Computed values

AM05 run on B2 InRh finished: average volume per atom = 16.2 Å3/atom [experimental value: volume = 16.32 Å³/atom (diffraction)]
LDA (VWN) run on Ni3Cu4 [I4/mmm] finished: density of states within about 0.2 eV of the Fermi energy = 0.910 states/eV per atom, spin polarization near E_F = -37.89 %, largest atomic spin magnetic moment = 0.379 Bohr magnetons
PBE run on SrZnO2 [P3m1], at 0.5 GPa finished: lattice parameter along the a axis = 3.677 Å, lattice constant c = 5.804 Å, ρ = 4.521 g/cc, avg. NN distance r_NN = 2.090 Å
HSE06@PBE run on H2ZrMoO6 [R-3] finished: calculated bandgap = 3.17 eV
r2SCAN run on Ti2ZrO6 [Immm] (remark: doubtful) finished: CBM effective mass = 1.58 m0
PBE run on Mo3Ir [Pmm2] finished: formation energy from the elements = 0.05 eV/atom
SCAN run on LiFe2AgO6 [R32] finished: largest atomic spin magnetic moment = 1.826 Bohr magnetons
GW (G0W0 from PBE) run on rock-salt CdS [Fm-3m] finished: calculated bandgap = 0.91 eV [experimental value: CdS (P63mc): band gap = 2.42 eV]
r2SCAN run on BaCdAsF [P4/nmm] finished: lattice parameter along the a axis = 4.427 Å, ρ = 6.083 g/cc, avg. NN distance r_NN = 2.721 Å [experimental value: a = 4.401 Å (powder)]
PBE run on TaRuCoAl [P4mm] finished: density of states within about 0.2 eV of the Fermi energy = 0.567 states/eV per atom, Fermi velocity averaged over the Fermi surface = 2.846 10⁵ m/s, isotropically averaged Drude plasma energy = 3.543 eV, ħω_p,ab = 4.126 eV, directionally averaged resistivity–mean free path product = 14.44 10⁻¹⁶ Ω m², product of resistivity and electron mean free path in the ab plane = 10.63 10⁻¹⁶ Ω m²
HSE06@PBE run on BaZnSe2 [P3m1], at 0.5 GPa finished: calculated bandgap = 1.34 eV
PBEsol run on ordered PdSe0.75S1.25 [R3], under biaxial strain of -0.8% in the (0001) plane finished: average volume per atom = 17.7 Å3/atom
PBEsol run on ordered InSe0.25S0.75 [Pm] finished: lowest zone-center optical phonon frequency (negative if imaginary) = 39.20 cm-1
PET-OMAD-S (machine-learned potential) run on HfOsSi [P-62m], +2.4% [11-20] uniaxial strain, lateral dimensions fixed finished: ΔE vs. the undeformed cell = 9.948 meV per atom, axial stress under uniaxial loading (tensile positive) = 8.413 GPa
HSEsol run on MgSn2ZnO4 [P4/nmm], at 4 GPa finished: calculated bandgap = 1.60 eV
PBE run on BeZnSe2 [P3m1], applied [0001]–[11-20] shear of +1.5% finished: lowest zone-center optical phonon frequency (negative if imaginary) = 71.30 cm-1, average high-frequency dielectric constant = 6.489
PBE run on LaScAl2O6 [R32] finished: CBM effective mass = 2.13 m0
LDA run on MgZn3S2Se2 [Cm], on the lattice of MgCd3S2Se2 finished: calculated lowest direct band-gap energy E_dir = 1.028 eV
PBE run on NaLiNbO2 [P3m1], at 7.5 GPa finished: lattice parameter along the a axis = 2.880 Å, lattice constant c = 8.129 Å, ρ = 4.404 g/cc, avg. NN distance r_NN = 2.083 Å, d_min(O–first shell) = 1.916 Å, maximum distance from O to its first-shell neighbors = 2.263 Å
HSE06@PBE run on BaSn3O4, free-standing 2D crystal (remark: doubtful) finished: E_vac − E_CBM = 3.26 eV
PBE run on Sc8P3I3 [C2/m], -1.5% uniaxial deformation along [001] finished: density of states within about 0.4 eV of the Fermi energy = 0.796 states/eV per atom, ΔE vs. the undeformed cell = 0.978 meV per atom, axial stress under uniaxial loading (tensile positive) = -0.901 GPa
PBE+D3(BJ) run on TaVSe5 [Pm], at 1.5 GPa finished: lattice parameter along the a axis = 6.211 Å, cell length b = 3.641 Å, lattice constant c = 7.488 Å, ρ = 6.234 g/cc, avg. NN distance r_NN = 2.375 Å, d_min(Ta–first shell) = 2.409 Å
PBEsol run on W2TiReS8 [P3m1] finished: largest atomic spin magnetic moment = 0.303 Bohr magnetons
LDA run on vacancy-ordered double perovskite rubidium hexachlorotellurate [Fm-3m] finished: calculated lowest direct band-gap energy E_dir = 2.643 eV
PBE run on Ge2BiSb3Se8 [C222] finished: average volume per atom = 27.2 Å3/atom
PBE0@PBE run on BO2N, free-standing 2D crystal, -1% in-plane uniaxial strain perpendicular to the shortest lattice vector (remark: doubtful) finished: E_vac − E_CBM = 5.94 eV
PBE run on LiCd [Pm-3m] finished: density of states within about 0.2 eV of the Fermi energy = 0.321 states/eV per atom
PBE run on ordered AlAs0.5Sb0.5 [P3m1] finished: lowest zone-center optical phonon frequency (negative if imaginary) = 55.50 cm-1
PBEsol run on Ga6P2AsSb3 [Pmm2] finished: elastic-constant Debye temperature T_D = 306.1 K
PBE run on NaYbS2 [R-3m], same cell size and shape as NaYbSe2 finished: avg. NN distance r_NN = 2.858 Å, mean S-site bond distance (CN = 6) = 2.942 Å
PBE+D3(BJ) run on AlCu [Pmmn], +3.6% biaxial strain in the (010) plane (remark: doubtful) finished: ΔE vs. the undeformed cell = 14.86 meV per atom
rSCAN run on rock-salt zirconium carbide [Fm-3m], +2.4% (110) biaxial strain, out-of-plane dimension fixed finished: density of states within about 0.2 eV of the Fermi energy = 0.137 states/eV per atom